Calculated properties

When unstrained InS (Pnnm) is measured, the highest zone-centre phonon is 317.6 cm⁻¹ (single crystal, 300 K, Raman scattering). Calculations on indium monosulfide in No. 160 (in the InSe lattice) with PET-MAD-S 1.6+D3(BJ) (machine-learned potential) (remark: without LO-TO splitting) yield a highest zone-center phonon of 270 cm⁻¹.
With DFT (PBE), we obtain for CdMnSe2 in R3m (remark: not the ground state; without LO-TO splitting) a highest zone-center phonon of 205 cm⁻¹.
Calculations on InGa3Se3S in No. 156 with SevenNet-l3i5+D3(BJ) (machine-learned potential) (remark: without LO-TO splitting) yield a highest zone-center phonon of 289 cm⁻¹.
Calculations on MoSiC2 in P3m1 (+2% biaxial strain in the (10-10) plane) with r2SCAN meta-GGA (remark: without LO-TO splitting) yield a highest zone-center phonon of 769 cm⁻¹.